First-principles data

HSE06 run on Y3AlSe2, (001) film, about 13 Å thick (on the ordered crystal's own axes) finished: density of states N(E) averaged over approximately E_F ± 0.2 eV = 0.145 states/eV per atom
HISS run on InGa5Te3Se3 in Cm, sheet, 2 layers (remark: doubtful) finished: EA = 3.34 eV
MACE-MPA-0 (machine-learned potential) run on Ag2AlBO4 in I-4, (100) slab, 4.8 Å film finished: surface energy = 0.88 J/m2
PBEsol run on calcium nitride bromide in R-3m finished: atomic volume = 19.9 Å3/atom
PBEsol run on TbAg2Si2 in I4/mmm, neutral terbium monovacancy (V_Tb), 25-atom cell finished: density of states N(E) averaged over approximately E_F ± 0.4 eV = 1.286 states/eV per atom, near-E_F spin polarization = -78.69 %, net spin magnetisation per cell = 23.53 Bohr magnetons, largest atomic spin magnetic moment = 5.862 Bohr magnetons
PBEsol run on SrCa3Cu4 in P3m1 (remark: without LO-TO splitting) finished: highest optical phonon frequency at Γ = 214 cm-1
rVV10 run on LiH3NI in P21, neutral argon interstitial (Ar_i), 48-atom cell, from the pure elements finished: E_f = 0.78 eV
DD-r2SCANH run on β′-molybdic oxide in P21/c finished: calculated largest spacing between adjacent energy levels near the Fermi level = 2.916 eV, calculated HOMO-LUMO gap = 2.916 eV [expt.: MoO3 (orthorhombic layered, Pnma): band gap 3.0 eV]
PBEsol run on molybdenum diphosphide in Cmc21, nitrogen incorporated on the phosphorus sublattice (N_P) (5-fold site), 1 in 24 finished: substitutional energy = 1.86 eV
r2SCAN-L run on TaS2 in R-3m, V substituting for Ta, 1 in 8 (remark: doubtful: it includes the strain energy of another functional's geometry) finished: substitutional energy = 0.06 eV
PBEsol run on Ta2Nb4MoC7 in R-3m finished: B_0 = 332 GPa
HSE06 run on Cu8Al, (100) film, about 8 Å thick ({110} on the underlying cubic axes), with Ni for the outermost Cu (remark: doubtful) finished: density of states N(E) averaged over approximately E_F ± 0.2 eV = 0.337 states/eV per atom
HSE06 run on cesium hexachlororuthenate in Fm-3m finished: total magnetic moment per atom = 0.22 Bohr magnetons per atom
MS1 run on PrAgPb in P63mc (remark: not the ground state) finished: calculated energy gap = 0.00 eV
r2SCAN run on Ti4TaV3C4 in R3m, zirconium incorporated on the titanium sublattice (Zr_Ti) (site 2 of 2), 1 in 8 finished: substitutional energy = 0.36 eV
PET-OMat-S (machine-learned potential) run on Mg5In4Al in P4/mmm (remark: without LO-TO splitting) finished: highest optical phonon frequency at Γ = 245 cm-1